First-principles data

[MACE-MPA-0 (machine-learned potential)] HfGe2SiO8 (No. 5): cell volume per atom = 18.1 Å³ per atom
[r²SCAN] TaNb2VO8 (No. 65): density of states within about 0.4 eV of the Fermi energy = 0.249 states/eV per atom, spin polarisation near the Fermi level = 37.80 %, largest atomic spin magnetic moment = 2.174 μ_B
[GGA-PBEsol] ZnCdS2 (No. 156), lattice parameters set to CdZnSe2 values: compression modulus = 34 GPa
[PBE+D3(BJ)] IrPtS2Te2 (Cm), +1.5% biaxial strain in the (001) plane: unit-cell parameter a = 11.87 Å, b lattice parameter = 3.831 Å, unit cell dimension c = 6.523 Å, ρ = 9.627 g cm⁻³, average nearest-neighbor distance ⟨d_NN⟩ = 2.503 Å, minimum first-shell coordination distance d_min of Te = 2.597 Å
[PET-OMat-S (machine-learned potential)] TaAs (I41md), +1.5% biaxial strain in the (110) plane: min. optical phonon freq. at Γ (imag. as negative) = 118.0 cm^-1
[r²SCAN] beta-tridymite SiO2 (No. 194), under 4 GPa pressure: calculated minimum direct band gap = 6.095 eV; vs observed: SiO2 (P42/mnm) at ambient pressure: optical gap = 8.75 eV (single crystal, 290 K, optical absorption threshold)
[GGA-PBE] FeMoTi2 (No. 10), +2% uniaxial deformation along [001]: first-shell Mo bond distance (max.) = 3.123 Å, mean lateral strain ε_lat = -0.599 %
[vdW-DF-cx] FePSe3 (R-3) (remark: doubtful: the gap is so narrow that the bands may be crossed or inverted): calculated minimum direct band gap = 0.073 eV; vs observed: optical gap = 1.3 eV (rhombohedral)
[r2SCAN+rVV10] VWTe4, isolated sheet (remark: doubtful): work function = 4.94 eV
[GGA-PBEsol] NbTiHf2O8 (No. 8): mean first-shell distance at the Nb site = 1.822 Å
[GGA-PBEsol] Ge2ZrTiO6 (No. 123): cell volume per atom = 12.6 Å³ per atom
[SevenNet-l3i5+D3(BJ) (machine-learned potential)] Al2Ga2P3As (No. 38), shear strain of +3.6% between the [001] and [010] directions: strain-induced change in total energy = 4.420 meV per atom, shear stress τ = 1.899 GPa
[PET-OMat-S (machine-learned potential)] Ga2AlP3 (No. 44), under 8 GPa pressure: cell volume per atom = 19.2 Å³ per atom
[GGA-PBE] rock salt PbSe: Poisson's ratio (Hill) = 0.256, aggregate compressional wave velocity V_P = 3.246 km s⁻¹, S-wave velocity of the polycrystalline material = 1.859 km s⁻¹, Debye temperature from elastic constants = 197.8 K; vs observed: Poisson's ratio = 0.28, longitudinal speed of sound = 3220 m/s (NaCl type), transverse speed of sound = 1760 m/s (NaCl type), Debye temperature = 156 K (0 K)
[GGA-PBEsol] GaInN2 (No. 8), shear strain of +1.8% between the [100] and [010] directions: calculated minimum direct band gap = 0.423 eV; vs observed: In0.5Ga0.5N (alloy, wurtzite, P63mc): band gap = 1.75 eV (film, 295 K, optical absorption)
[DFT-LDA] In2NP (No. 187): cell volume per atom = 22.9 Å³ per atom